First-principles data

Crystal, Symmetry, System, Functional, Remark, Result, lab value
FeCoMn, Pnma, -, PBEsol, -, energy of formation -0.05 eV per atom, -
La₂Cu₂O₅, Pbam, -, LDA, -, density of states within about 0.4 eV of the Fermi level 0.244 states/eV per atom, -
CdZn3O4, R-3m, +1% biaxial strain in the (0001) plane, LDA (VWN), -, calculated smallest direct gap 0.318 eV, "CdZn3O4 (alloy, P63mc): band gap 2.46 eV (film, near-band-edge luminescence)"
La₂Ir, R-3m, -, LDA, doubtful: it includes the strain energy of another functional's geometry, energy of formation -0.55 eV per atom, -
VAu₇, I4/mmm, in the VPd₇ lattice, PBEsol, -, net moment 0.28 μB per atom, -
sodium hydroselenide (NaHSe), P2₁/m, under +2.25% shear between [001] and [010], TASK, -, calculated band gap 4.56 eV, -
chromium selenide bromide (CrSeBr), C2/m, -, rVV10, -, mean electron mass 0.60 electron masses, -
ordered Ba₀.₅Ca₀.₅RhO₄, C2, -, r2SCAN, -, density 4.616 g/cm³; mean distance to the nearest neighbour 1.959 Å; lattice constant a 7.211 Å; lattice constant b 9.478 Å; lattice constant c 6.093 Å; β of the conventional cell 118.0 °, -
foordite tin niobate, -, +3% isotropic strain within the (001) plane, HSE06, -, calculated smallest direct gap 2.793 eV, -
Cs₃In₃As₂, R-3m, in the Cs₃Li₃As₂ lattice, LDA, -, density of states within about 0.2 eV of the Fermi level 1.062 states/eV per atom, -
LaAl₄ScO₉, Cm, -, BEEF-vdW, doubtful: it includes the strain energy of another functional's geometry, energy of formation -3.06 eV per atom, -
Be2Zn2STe3, R3m, -, PBEsol, -, volume 22.7 Å³ per atom, -
HfZr3S6Se2, P3m1, -, rev-vdW-DF2, -, median energy of the optical transitions 2.951 eV, -
Cd5MgSSe5, P3m1, -, PET-MAD-S 1.6 (machine-learned potential), -, volume 27.8 Å³ per atom, -
Co₄Cu₅Ni, P2/m, -, r2SCAN, -, density of states within about 0.2 eV of the Fermi level 0.651 states/eV per atom; spin polarisation near the Fermi level -54.99 %; largest spin moment on one atom 1.925 μB, -
ZrSnSSe3, Cm, -0.8% biaxial strain in the (100) plane, r2SCAN+D3(BJ), -, longest distance from Sn to its first shell of neighbours 2.768 Å; strain normal to the (100) plane 0.645 %, -
TiVO4, P212121, -, PBEsol, -, density of states within about 0.4 eV of the Fermi level 0.318 states/eV per atom; spin polarisation near the Fermi level 79.67 %; largest spin moment on one atom 0.804 μB, -
Pt₃Sn, Fm-3m, -, LDA, -, energy of formation -0.22 eV per atom, Pt3Sn (phase not stated): formation enthalpy -200 kJ/mol
C₁₀H₂F₄O₂S, P-1, -, OFR2, -, mean electron mass 1.08 electron masses, -
ordered SnSe₀.₅Te₀.₅, -, nanosheet, vdW-DF3-opt2, -, ionization potential 4.48 eV, -
tristrontium diarsenide (Sr₃As₂), R-3c, -, r2SCAN, without LO-TO splitting, top optical phonon 163 cm⁻¹, -
Zr₄PbSiN₂, P2/m, -, rev-vdW-DF2, -, density of states within about 0.2 eV of the Fermi level 0.435 states/eV per atom, -
zinc metasilicate (ZnSiO₃), R32, -0.5% isotropic strain within the (0001) plane, r2SCAN, -, volume 8.8 Å³ per atom, unstrained ZnSiO3 (C2/c): volume 11.05 Å³/atom (diffraction)
CuGaOSe, P3m1, at 2.5 GPa, r2SCAN, -, lattice constant a 3.602 Å; lattice constant c 5.874 Å; density 5.744 g/cm³; mean distance to the nearest neighbour 2.021 Å; shortest distance from Se to its first shell of neighbours 2.351 Å; longest distance from Se to its first shell of neighbours 2.412 Å, -